At the WC level, ordered NiGa0.5Al0.5 (space group P4/mmm) shows a DOS within ~0.2 eV of EF of 0.426 states/eV per atom, a mean Fermi speed of 6.999 10⁵ m/s and a relative energy vs. the Fm-3m polymorph of -2.35 meV atom⁻¹. At the DFT (PBEsol) level, ordered Mg0.75Zn0.25Te (space group P-43m) (+1.5% biaxial strain in the (111) plane) (remark: without LO-TO splitting) shows a highest Γ-point phonon frequency of 266 cm^-1. At the r²SCAN+D3(BJ) level, TaS2 (space group R-3m) (-2.4% uniaxial strain along [1-100], other dimensions held) shows a lowest ω_opt(Γ) (< 0 if imaginary) of 227.4 cm^-1. According to DFT-LDA, BAl2P2As (space group P3m1) has a volume of 17.9 Å³/atom. At the DFT-LDA level, CdHgBeTe3 (space group Imm2) shows a theoretical minimum direct band gap of 0.427 eV. At the OFR2 level, CdRbSbBr6 (space group P312) shows a formation energy from the elements of -1.18 eV/atom. According to PET-MAD-S 1.6 (machine-learned potential), Sr2Ba2AsSbBr2 (space group P2/m) has a formation energy from the elements of -1.86 eV/atom. At the PET-MAD-S 1.6 (machine-learned potential) level, Na2Cs2PoTe (space group Imma) shows an aggregate shear-wave velocity VS of 1.304 km/s and an elastic Debye temperature θD of 125.2 K. At the r2SCAN meta-GGA level, TlKSi (space group P-6m2) shows a volume of 32.1 Å³/atom. In the lab, Ag2CO3 (P21/m) at ambient pressure shows a volume of 12.57 Å³/atom (diffraction). At the CAM-B3LYP level, Ag2CO3 (space group P21/m) (at 2.5 GPa) shows a volume of 12.8 Å³/atom. According to HSE06 hybrid DFT, NiCeO3 (space group R-3c) (remark: not the ground state; doubtful: it includes the strain energy of another functional's geometry) has a formation energy from the elements of -2.22 eV/atom. According to GFN1-xTB (tight binding), InGa3P4 (space group Pm) (at 1.5 GPa) has a volume of 22.7 Å³/atom.